DFT results

With PBE+D3(BJ), we obtain for an isolated sheet of VS2 in P-3m1, #164 (2 layers thick) a density of states within about 0.2 eV of the Fermi level of 0.694 states/eV per atom.
With DFT (PBE), we obtain for SnS2 (001) in Fd-3m, #227 (film thickness 5.2 Å) a calculated smallest direct gap of 1.405 eV. Experimentally, bulk SnS2 (CdI2 type, P-3m1) has a smallest direct gap of 2.88 eV (single crystal, forbidden direct transitions, optical absorption).
With DFT-LDA, we obtain for a sheet of As2S3 in P21/c (1 layer) a calculated band gap of 1.89 eV. In the lab, bulk As2S3 (monoclinic, P21/c) shows a band gap of 2.5 eV.
With DFT-LDA, we obtain for an isolated sheet of PbF4 in I4/mmm, #139 (3 layers thick) (remark: doubtful) a hole mass (harmonic mean over directions) of 5.620 m_e.
Calculations on alpha-GaN with PBE0@PBE yield a calculated band gap of 3.87 eV. Experimentally, it has a band gap of 3.39 eV (300 K).
Calculations on Zn4SSeTe2 (010) in Cm, #8 (film thickness 10.4 Å) with DFT (PBE) yield an ionization potential of 5.47 eV.
With DFT (PBEsol), we obtain for Pb2SeTe (010) in Pmc21, #26 (film thickness 22.6 Å) a surface energy of 0.26 J/m2.
Calculations on a selenium-on-sulfur substitution in pyrite-type CuS2 (6.25% Se substitution) with r2SCAN meta-GGA yield a density of states within about 0.4 eV of the Fermi level of 0.484 states/eV per atom.
With vdW-DF-C09, we obtain for a sheet of W2CrMoO12 in Cm (1 layer) (remark: doubtful) an electron affinity of 6.67 eV.
With rev-vdW-DF2, we obtain for an isolated sheet of FeSe in P4/nmm, #129 (3 layers thick) (remark: doubtful) a cleavage energy of 0.39 J/m2.
With DFT (PBEsol), we obtain for the (11-20) surface of Ga2PAs in P3m1 (5.9 Å film) a surface energy of 0.72 J/m2.
With HSE06@PBE, we obtain for Mg2CdZn3O6 (10-10) in P31m, #157 (film thickness 14.9 Å) an ionization potential of 7.18 eV.
With HSE06 hybrid DFT, we obtain for the (010) facet of herzenbergite (SnS) (film thickness 6.0 Å) a calculated band gap of 1.32 eV. Measurements on bulk SnS (Pnma) find a band gap of 1.09 eV.
With DFT (PBEsol), we obtain for a silicon-on-phosphorus substitution (next to 2 Nb and 4 Ta) in Ta2Nb2P3N in C2, #5 (8.33% Si substitution) a lattice constant a of 4.567 Å, a lattice constant b of 11.10 Å, a lattice constant c of 4.556 Å, a mean distance from the doped site to its 6 nearest neighbours of 2.465 Å and a change in volume per atom of 0.475 %.
Calculations on an isolated sheet of Hf2TiSnS8 in Cm, #8 (1L nanosheet) with vdW-DF-cx yield a calculated band gap of 0.59 eV.
Calculations on InGaN2 in Pmn21, #31 with DFT (PBE) yield a calculated band gap of 0.31 eV. When In0.5Ga0.5N (alloy, wurtzite, P63mc) is measured, the band gap is 1.75 eV (film, 295 K, optical absorption).